DFT results

1. NaBaHgSb (F-43m): PET-OMat-S+D3(BJ) (machine-learned potential) atomic volume 31.5 Å3/atom
2. orthorhombic As2 Ba1 Ca1 Sn1 (Cmc21, No. 36): r2SCAN hole conductivity effective mass (directional harmonic mean) 0.320 m0
3. tetragonal Co2 Ni1 Pd1 (P4/nmm, No. 129): r2SCAN near-Fermi-level density of states (DOS, window half-width ≈ 0.2 eV) 0.759 states/eV per atom, spin polarisation near the Fermi level -60.79 %, maximum site-projected spin moment 2.098 μB, orbital moment of the most magnetic element 0.097 μB
4. cubic uranium dialuminide (Fd-3m, No. 227): optB88-vdW near-Fermi-level density of states (DOS, window half-width ≈ 0.2 eV) 1.734 states/eV per atom, spin polarisation near the Fermi level 31.01 %, maximum site-projected spin moment 2.004 μB
5. monoclinic Co4 Fe1 Pd1 (Cm, No. 8): PBEsol magnetic moment per atom 1.58 μB per atom
6. orthorhombic Hg1 Se2 Zn1 (Pmc21, No. 26): PBEsol+D3(BJ) computed E_g 0.00 eV
7. rhombohedral Al1 B1 Ga3 Sb5 (R3m, No. 160), +2% biaxial strain in the (0001) plane: PBEsol computed E_g 0.00 eV
8. tetragonal Ca2 Mg5 Si3 (P4mm, No. 99): WC atomic volume 22.3 Å3/atom
9. Pt2NiAl3 (P-4m2), at 4 GPa: WC atomic volume 16.2 Å3/atom
10. C6H6Br2N2O (P-1): r2SCAN+D3(BJ)-ATM ΔH_f -0.25 eV per atom
11. rhombohedral Bi2 S4 Sr1 (R3m, No. 160), R3m order with 10% unlike pairs: r2SCAN+D3(BJ) atomic volume 25.9 Å3/atom
12. tetragonal strontium copper oxychloride (I4/mmm, No. 139), +3% uniaxial strain along [110]: PBEsol atomic volume 17.4 Å3/atom [experimental value: unstrained Sr2CuO2Cl2 (I4/mmm): volume 17.63 Å³/atom (diffraction)]
13. tetragonal Bi2 Ca1 Tl2 (I4/mmm, No. 139): PET-MAD-S 1.6 (machine-learned potential) atomic volume 33.6 Å3/atom
14. BaAu2SiS3Se (P1), P1 order with 40% unlike pairs: LDA (remark: doubtful: it includes the strain energy of another functional's geometry) E − E(P1 order, 50% unlike pairs) -1.753 meV/atom
15. Ir5Au (Cmmm), -1% biaxial strain in the (100) plane: r2SCAN near-Fermi-level density of states (DOS, window half-width ≈ 0.2 eV) 1.228 states/eV per atom, total energy per atom referenced to zero strain 5.003 meV/atom, mean biaxial stress (tension positive) -5.397 GPa
16. tetragonal Cr1 Ta1 W1 (P-4m2, No. 115): PBEsol atomic volume 15.3 Å3/atom
17. cubic calcium hexafluorotitanate (Fm-3m, No. 225), -1% biaxial strain in the (001) plane: WC (remark: doubtful) average electron effective mass 4.12 m0
18. rhombohedral Ca3 Pd8 Pt1 (R-3m, No. 166): PBEsol (remark: without LO-TO splitting) ω_max(Γ) 274 cm^-1
19. orthorhombic Al5 As1 P2 Sb2 (Imm2, No. 44): PBEsol bulk modulus B_0 68 GPa
20. tetragonal Pb1 S2 Zn1 (P4/mmm, No. 123): PBEsol atomic volume 21.1 Å3/atom
21. monoclinic C8H18As2O4 (C2/m, No. 12): HSE06+D3 computed E_g 5.60 eV
22. orthorhombic Ag1 Al4 Ir1 Pt2 (Pmmm, No. 47): PBEsol ΔH_f -0.70 eV per atom
23. monoclinic hexachlorobenzene (P21/c, No. 14), -0.5% biaxial strain in the (100) plane: HSE06+D3 (remark: doubtful) hole conductivity effective mass (directional harmonic mean) 3.451 m0
24. Ir8Pt (I4/mmm): GFN1-xTB (tight binding) atomic volume 15.6 Å3/atom